{"formula": "Mn2Pd", "sg": "#164", "xc": "SCAN", "remark": "doubtful", "formation energy [eV/atom]": 0.43}
{"formula": "Hg3Zn5S8", "sg": "P3m1", "xc": "MACE-MPA-0 (machine-learned potential)", "lowest optical phonon at the zone centre (negative if imaginary) [cm⁻¹]": 20.67}
{"formula": "Rb3HI2", "sg": "P4/mmm", "xc": "PBE+D3(BJ)", "electron effective mass [m_e]": 0.46}
{"formula": "sidorenkite (CMnNa3O7P)", "case": "-0.8% uniaxial strain along [010]", "xc": "DFT-PBEsol", "longest distance from Mn to its first shell of neighbours [Å]": 2.385, "mean transverse strain [%]": 0.188}
{"formula": "SSe7Sn2Zr2", "case": "nanosheet", "xc": "DFT-PBEsol", "work function [eV]": 5.86}
{"formula": "CuO2Sn", "case": "nanosheet, +2% uniaxial strain along a shortest lattice vector, other dimensions held", "xc": "PBE+D3(BJ)+U", "work function [eV]": 5.33}
{"formula": "CuTi2W3", "sg": "#5", "case": "at 6 GPa", "xc": "DFT-PBEsol", "longest distance from W to its first shell of neighbours [Å]": 2.904, "change in volume [%]": -2.639}
{"formula": "Li3Co2CuO6", "sg": "C2/m", "xc": "WC", "magnetic moment [μB/atom]": 0.16}
{"formula": "cubic tin monotelluride", "xc": "DFT-PBEsol", "volume [Å³/atom]": 31.1, "expt.": "volume = 31.11 Å³/atom (diffraction)"}
{"formula": "Pb2CGe", "sg": "P-4m2", "xc": "PW91", "density of states within about 0.2 eV of the Fermi level [states/eV per atom]": 0.367}
{"formula": "AlHf4N3", "sg": "#194", "xc": "PET-OMAD-S (machine-learned potential)", "formation energy [eV/atom]": -1.56}
{"formula": "CsCl-type CdSm", "xc": "DFT-PBEsol", "density of states within about 0.2 eV of the Fermi level [states/eV per atom]": 4.360, "mean Fermi velocity [10⁵ m/s]": 0.839, "spin polarisation near the Fermi level [%]": 87.25, "largest spin moment on one atom [μB]": 5.506}
{"formula": "FeO3Zr", "sg": "#148", "xc": "PBE+U", "volume [Å³/atom]": 12.2}
{"formula": "AlMg", "sg": "#10", "case": "-0.5% uniaxial strain along [001]", "xc": "DFT-r2SCAN", "remark": "doubtful", "density of states within about 0.2 eV of the Fermi level [states/eV per atom]": 0.420}
{"formula": "As2Ga5Sb3", "sg": "#160", "case": "+3% uniaxial strain along [0001]", "xc": "PET-OMAD-S (machine-learned potential)", "volume [Å³/atom]": 26.6}
{"formula": "CdMnO2", "sg": "#166", "case": "at 10 GPa", "xc": "DFT-PBE", "remark": "doubtful", "density of states within about 0.2 eV of the Fermi level [states/eV per atom]": 0.165, "spin polarisation near the Fermi level [%]": 84.25}